{"compound": "pseudobrookite-type MgTi2O5", "system": "(001) face, t_film = 5.1 Å", "method": "PBE", "ionization energy [eV]": 6.01}
{"compound": "In1 P1", "system": "(110) film, thickness ≈ 12 Å, Sb substituted for the outermost P", "method": "LDA", "ionization energy [eV]": 4.42}
{"compound": "phenacite-type Ge3N4", "system": "(0001) face, t_film = 4.7 Å", "method": "PBE", "ionization energy [eV]": 6.10}
{"compound": "Hf1 S1 Se1", "space_group": "Cm, no. 8", "system": "sheet, 2-layer slab", "method": "MS2", "ionization energy [eV]": 6.16}
{"compound": "Sb2 Te3", "space_group": "R-3m, no. 166", "system": "sheet, 3-layer slab", "method": "HSE06", "ionization energy [eV]": 4.67}
{"compound": "Y2Hf2O7", "space_group": "C2/m", "system": "(010) surface, 4.7 Å film", "method": "PBEsol", "ionization energy [eV]": 5.09}
{"compound": "wurtzite ZnTe", "system": "(11-20) face, t_film = 4.3 Å", "experiment": "ZnTe (cubic): ionisation energy = 5.76 eV (298 K, photoelectric threshold)", "method": "PBE", "ionization energy [eV]": 5.63}
{"compound": "Al2 As3 In3 P2", "space_group": "Cm, no. 8", "system": "(010) face, t_film = 8.3 Å", "method": "r²SCAN", "ionization energy [eV]": 5.53}
{"compound": "Al2 C1 Te1", "space_group": "R3m, no. 160", "system": "(11-20) face, t_film = 5.4 Å", "method": "HSE06", "remark": "doubtful: the step to a band edge, which was taken from another method's bands, may not hold here", "ionization energy [eV]": 4.79}
{"compound": "K1 S2 Y1", "space_group": "R-3m, no. 166", "system": "(11-20) face, t_film = 6.1 Å", "method": "HSE06", "ionization energy [eV]": 4.84}
{"compound": "rutile (TiO2)", "system": "(100) face, t_film = 11.5 Å", "experiment": "TiO2 (P42/mnm): ionisation energy = 8.2 eV ((110) face)", "method": "RPBE", "ionization energy [eV]": 7.49}
{"compound": "Ga2AlAsSb2", "space_group": "P3m1", "system": "(11-20) surface, 8.5 Å film", "method": "HSE06", "ionization energy [eV]": 5.21}